DFT results

When hexagonal intermetallic WOs3 (space group #194) is calculated with DFT (PBE), the mass density is 21.30 g/cm³, the cohesive energy per atom is 8.46 eV/atom and the total density of states (TDOS) at EF is 0.83 per eV per atom.
We ran DFT (PBE) on cubic chromium platinum germanide CrPt6Ge (space group #225) and found that its mass density is 17.55 g/cm³, its decomposition energy (negative if stable) is 43 meV/atom, its cohesive energy per atom is 5.37 eV/atom and its total density of states (TDOS) at EF is 0.85 per eV per atom.
When tetragonal Al2RbPS6 (space group #97) is calculated with DFT (r2SCAN), the theoretical Eg (direct) is 3.28 eV.
When cubic CuF (copper(I) fluoride) (space group #216) is calculated with r2SCAN+rVV10, the magnetic moment per atom is 0.03 μ_B/atom.
When orthorhombic intermetallic KAu4Sn (space group #65) (spin polarisation off) is calculated with DFT (r2SCAN), the theoretical band gap is 0.00 eV.
We ran DFT (r2SCAN) on orthorhombic intermetallic MgCuGa (space group #63) and found that its V/N is 15.3 A^3/atom.
When tetragonal Rb2UO4 (rubidium uranate) (space group #139) is calculated with r2SCAN+U, the magnetic moment per atom is 0.00 μ_B/atom.
We ran DFT (r2SCAN) on tetragonal ZrY2O4Te (space group #123) and found that its V/N is 15.8 A^3/atom.
When triclinic Lu2NbO6H (space group #2) is calculated with G0W0 from r2SCAN, the theoretical minimum direct gap minus fundamental gap from G0W0, excluding exciton binding is 0.11 eV.
When hexagonal cesium sodium telluride CsNaTe2 (space group #194) is calculated with r2SCAN+rVV10, the ΔEf is -0.89 eV/atom.
When cubic strontium magnesium antimonide Sr3Mg3Sb4 (space group #220) is calculated with hybrid DFT (HSE06), the theoretical band gap is 1.36 eV.
When rhombohedral thallium barium protactinium oxide TlBa2PaO6 (space group #148) is calculated with DFT (r2SCAN), the ΔEf is -2.87 eV/atom.
We ran DFT (r2SCAN) on cubic lithium cobalt germanide LiCo2Ge (space group #225) and found that its mass density is 7.71 g/cm³, its cohesive energy per atom is 3.80 eV/atom and its total density of states (TDOS) at EF is 0.373 per eV per atom.
When Eu2BeSi3 (space group Imm2) is calculated with DFT (r2SCAN), the bulk modulus B0 is 73 GPa.
We ran r2SCAN+U on monoclinic ZnV2O6 (zinc metavanadate) (space group #12) (spin polarisation off) and found that its V/N is 24.6 A^3/atom. In experiments on ZnV2O6 (C2), the volume is 11.07 Å³/atom (diffraction).
We ran r2SCAN+rVV10 on 3R-TaSe2 (space group R3m) and found that its mass density is 8.39 g/cm³. Experimentally, it has a density of 8.6 g/cm³ (3R).
We ran r2SCAN+D4 on rhombohedral Sb2Te3 (space group R-3m) and found that its V/N is 33.6 A^3/atom. In the lab, Sb2Te3 (R-3m) shows a volume of 31.97 Å³/atom (302 K, diffraction).
We ran r2SCAN+rVV10 on ZrAsTe (space group P4/nmm) and found that its magnetic moment per atom is 0.00 μ_B/atom.
We ran DFT (r2SCAN) on normal spinel magnesium indium sulfide and found that its V/N is 22.5 A^3/atom. In the lab, it shows a volume of 21.80 Å³/atom (diffraction).
When (CNCl)4(CCl4) (space group P-4) is calculated with r2SCAN+rVV10, the ΔEf is 0.14 eV/atom.
When orthorhombic Co3O4 (cobalt(II,III) oxide) (space group #65) (compare: structure) is calculated with DFT (PBE), the V_atom (PBE) is 9.51 A^3/atom, the ΔEf (PBE) is -0.975 eV/atom and the PBE maximum on-site magnetic moment is 2.13 μB. Experiment gives Co3O4 (Fd-3m) a volume of 9.43 Å³/atom (301 K, diffraction). Experiment gives Co3O4 (cubic, Fd-3m) a formation enthalpy of -892 kJ/mol.
When trigonal thallium cadmium oxide Tl4CdO3 (space group #156) is calculated with DFT (r2SCAN), the ΔEf is -0.72 eV/atom.
We ran r2SCAN+U on monoclinic CoBa2GeO6 (space group #5) and found that its ΔEf is -2.22 eV/atom.
When orthorhombic gadolinium platinum silicide GdPtSi (space group #62) is calculated with DFT (PBE), the theoretical band gap is 0.00 eV.